{"formula": "ThSi2-type YSi2", "case": "biaxially strained by +1.5% in the (110) plane", "xc": "HSE", "mean atomic volume [Å^3/atom]": 19.5, "measured": "unstrained YSi2 (P6/mmm): volume = 17.53 Å³/atom (diffraction)"}
{"formula": "Ca2Sb", "sg": "P4/nmm, tetragonal", "case": "with the lattice vectors of Y2Sb", "xc": "optB88-vdW", "computed electronic band gap [eV]": 0.00}
{"formula": "Sr2AlNbO6", "sg": "Fm-3m", "case": "+1% biaxial strain in the (111) plane", "xc": "r²SCAN", "strain-induced change in total energy [meV/atom]": 2.702, "average in-plane stress (σ_xx + σ_yy)/2 (tensile > 0) [GPa]": 3.901}
{"formula": "InYGe2O7", "sg": "C2, monoclinic", "case": "biaxially strained by -1% in the (001) plane", "xc": "r²SCAN", "longest O bond length in the first coordination shell [angstrom]": 1.761, "perpendicular strain ε_⊥ along the (001) normal [%]": 1.125}
{"formula": "SnPb3SeTe3", "sg": "P4/mmm, tetragonal", "case": "biaxially strained by +1% in the (001) plane", "xc": "DFT-LDA", "strain-induced change in total energy [meV/atom]": 2.808, "average in-plane stress (σ_xx + σ_yy)/2 (tensile > 0) [GPa]": 1.431}
{"formula": "InAlPSb", "sg": "Pmm2", "case": "on the lattice of InAlAsSb", "xc": "HSE", "lowest Γ-point phonon frequency excluding acoustic modes (imaginary reported as negative) [cm^-1]": 42.18}
{"formula": "Sn3Se4", "sg": "Pbam, orthorhombic", "xc": "optB88-vdW", "computed electronic band gap [eV]": 0.00}
{"formula": "In2Pt6N", "sg": "Fm-3m, cubic", "xc": "PET-OMat-S (machine-learned potential)", "lowest Γ-point phonon frequency excluding acoustic modes (imaginary reported as negative) [cm^-1]": 18.73}
{"formula": "Bi6Ca4O13", "sg": "Amm2, orthorhombic", "xc": "GGA-PBEsol", "static dielectric constant": 24.5}
{"formula": "K3Ag3P2", "sg": "R-3m", "xc": "r²SCAN", "mean atomic volume [Å^3/atom]": 26.4}
{"formula": "CsVN2", "sg": "Fd-3m", "xc": "r²SCAN", "enthalpy of formation [eV/atom]": -0.96}
{"formula": "Li2Na4PSb", "sg": "Amm2, orthorhombic", "xc": "MS1", "harmonic mean of the directional hole effective masses [m₀]": 0.693}
{"formula": "ZnS", "sg": "P63mc, hexagonal", "case": "P = 10 GPa", "xc": "r2SCAN+D3(BJ)", "ε_∞ (isotropic average)": 5.480, "zero-frequency electronic refractive index (directional average)": 2.341, "optical anisotropy Δn (n_e − n_o)": 0.004, "measured": "ZnS (F-43m) at ambient pressure: electronic permittivity = 5.13; ZnS (phase not stated) at ambient pressure: refractive index = 2.35 (nominal, over 0.4-20 um); ZnS (wurtzite, P63mc) at ambient pressure: size of the birefringence = 0.004 (single crystal, at 1400 nm)"}
{"formula": "ScLa3O", "sg": "Pm-3m, cubic", "xc": "GGA-PBEsol", "remark": "without LO-TO splitting", "highest-frequency Γ mode without LO–TO splitting [cm^-1]": 320}
{"formula": "VNbN2", "sg": "Pmm2", "xc": "PET-MAD-S 1.6 (machine-learned potential)", "remark": "without LO-TO splitting", "highest-frequency Γ mode without LO–TO splitting [cm^-1]": 643}
{"formula": "Ni2Lu3O6", "sg": "I4/mmm, tetragonal", "xc": "r²SCAN", "remark": "without LO-TO splitting", "highest-frequency Γ mode without LO–TO splitting [cm^-1]": 659}
{"formula": "SrCa3Mg2Se6", "sg": "C2", "xc": "GGA-PBEsol", "polycrystalline transverse sound velocity [km s⁻¹]": 2.827, "θ_D^el [K]": 322.0}
{"formula": "NbMoCo6", "sg": "P4/mmm", "xc": "MACE-MPA-0 (machine-learned potential)", "enthalpy of formation [eV/atom]": -0.03}
{"formula": "Sn2Pd2CuAg3", "sg": "Amm2, orthorhombic", "xc": "SevenNet-0 (machine-learned potential)", "B_0 [GPa]": 100}
{"formula": "RuCaO4", "sg": "I41/a, tetragonal", "case": "biaxially strained by +0.5% in the (001) plane", "xc": "HSE", "lattice parameter a [angstrom]": 5.231, "lattice constant c [angstrom]": 11.53, "density [g cm⁻³]": 4.318, "nearest-neighbor distance averaged over all atoms [angstrom]": 1.880, "distance from oxygen to the closest atom in its first coordination shell [angstrom]": 1.760, "longest O bond length in the first coordination shell [angstrom]": 1.760}
{"formula": "Na3BrF2", "sg": "P-3m1, trigonal", "xc": "DFT-LDA", "mean atomic volume [Å^3/atom]": 15.5}
{"formula": "Ga5InSb6", "sg": "R3, rhombohedral", "case": "biaxially strained by +2% in the (0001) plane", "xc": "r²SCAN", "remark": "without LO-TO splitting", "highest-frequency Γ mode without LO–TO splitting [cm^-1]": 209}
{"formula": "Sc2Se3", "sg": "Pnma", "xc": "HSE", "density [g cm⁻³]": 5.063, "nearest-neighbor distance averaged over all atoms [angstrom]": 2.716, "lattice parameter a [angstrom]": 7.575, "unit-cell parameter b [angstrom]": 3.752, "lattice constant c [angstrom]": 15.09, "measured": "Sc2Se3 (Sc2S3 type, orthorhombic, Fddd): density = 4.55 g/cm³ (298 K)"}
{"formula": "NbMoSe3Te", "sg": "P3m1", "case": "-2% biaxial strain in the (0001) plane", "xc": "r2SCAN+D3(BJ)", "mean atomic volume [Å^3/atom]": 21.7}